First-principles data

Formula  Symmetry  Case  Functional  Remark  Result  experiment
Fe₂NiAl₃  P4/mmm  -  DFT-PBEsol  -  average DOS within approximately ±0.2 eV of the Fermi level 0.788 states/eV per atom; spin polarisation of the electronic states near the Fermi level -54.57 %; largest atomic spin magnetic moment 0.465 μ_B  -
PoSe₂  R3̄m  uniaxial [11̄00] strain of +3%  r²SCAN+rVV10  -  ΔE vs. the undeformed cell 5.136 meV/atom; applied uniaxial stress (σ > 0 for tension) 1.894 GPa  -
RbLiTeBr4Cl2  C2  -  DFT-PBEsol  -  minimum optical phonon frequency ω_min at the Γ point (imaginary modes negative) 29.03 cm-1  -
La2Cu6Ga  P-3m1  -  PET-MAD-S 1.6 (machine-learned potential)  without LO-TO splitting  highest-frequency Γ mode without LO–TO splitting 184 cm-1  -
NaGaBi  C2/m  -  PET-OMat-S (machine-learned potential)  without LO-TO splitting  highest-frequency Γ mode without LO–TO splitting 174 cm-1  -
Fe5Co2Ni  Cmm2  +2% uniaxial strain along [100], other dimensions held  DFT-PBEsol  -  nearest-neighbor distance averaged over all atoms 2.424 Å; shortest Fe nearest-neighbour distance 2.423 Å; distance from iron to the furthest atom in its first coordination sphere 2.458 Å  -
SnSi₇C₈  R3m  +2% biaxial strain in (0001), no Poisson relaxation  DFT-r2SCAN  -  directional harmonic mean hole mass ⟨1/mh*⟩⁻¹ 0.613 m₀; ΔE vs. the undeformed cell 14.73 meV/atom; mean in-plane normal stress in the tension-positive convention 10.38 GPa  -
Co3CuAl2  P3m1  at 3 GPa  v2-sregTM  -  net spin moment 0.7 Bohr magnetons per atom  -
C3ClN  P21/m  at 4.5 GPa  HSE06+BSE  -  electron–hole binding energy of the lowest direct excitonic state 1.602 eV; refractive index n at 589 nm with electron-hole interaction 2.172  -
Sc₇Ni₂Te₂  Imm2  uniaxial [100] strain of +1.5%  r²SCAN+rVV10  -  average DOS within approximately ±0.4 eV of the Fermi level 0.846 states/eV per atom; ΔE vs. the undeformed cell 1.512 meV/atom; applied uniaxial stress (σ > 0 for tension) 1.433 GPa  -
Al₆GaP₄As₃  R3m  ε_biax = +1.6% in the (0001) plane  r²SCAN+D3(BJ)  -  directional harmonic mean hole mass ⟨1/mh*⟩⁻¹ 0.320 m₀  -
CsLaCdS3  Cmcm  -  DFT-HSE06  -  computed lowest direct bandgap 3.658 eV  -
BaHfSe₃  Amm2  -  WC  doubtful: the gap is so narrow that the bands may be inverted  CBM effective mass 0.19 m₀  -
LaGaO3  Pm-3m  -  RPA@r²SCAN  -  E_f -2.9 eV/atom  -
WCo4Al3  I4/mmm  -  PET-OMat-S (machine-learned potential)  without LO-TO splitting  highest-frequency Γ mode without LO–TO splitting 378 cm-1  -
LuFeZn₄  F4̄3m  -  PET-OMat-S (machine-learned potential)  without LO-TO splitting  highest-frequency Γ mode without LO–TO splitting 307 cm-1  -
Sc₃CuPd  P2/m  -  DFT-PBEsol  without LO-TO splitting  highest-frequency Γ mode without LO–TO splitting 250 cm-1  -
Eu₂BiSb₂  Immm  uniaxial [010] strain of -1%  DFT-PBEsol  -  net spin moment 2.7 Bohr magnetons per atom  -
C₆H₄N₂Se  P2₁/c  pressurized to 3 GPa  HSE06+D3(BJ)  without LO-TO splitting  highest-frequency Γ mode without LO–TO splitting 3261 cm-1  -
tungsten(IV) selenide  P6̄m2  ε_biax = -1.5% in the (0001) plane  TM  doubtful  directional harmonic mean hole mass ⟨1/mh*⟩⁻¹ 0.605 m₀  WSe2 (single layer, P63/mmc): hole mass = 0.54 m_e (monolayer, film, ARPES)
Mg₂SSe  P3m1  -  DFT-r2SCAN  -  arithmetic mean of the Voigt and Reuss shear moduli 19.23 GPa; VRH-averaged elastic modulus E 51.67 GPa; second-order elastic constant C11 83.22 GPa; second-order elastic constant C12 45.50 GPa; second-order elastic constant C13 38.67 GPa  -
Hg₂Ge₂Sb₃P  C2  -  DFT-r2SCAN  -  atomic volume 29 A^3/atom  -
AlB₆As₇  R3  -  RPA@r²SCAN  -  E_f -0.1 eV/atom  -
copper zinc tin sulphide  C2  -  DFT-PBEsol  -  atomic volume 19 A^3/atom  Cu2ZnSnS4 (I-4): volume = 20.02 Å³/atom (293 K, diffraction)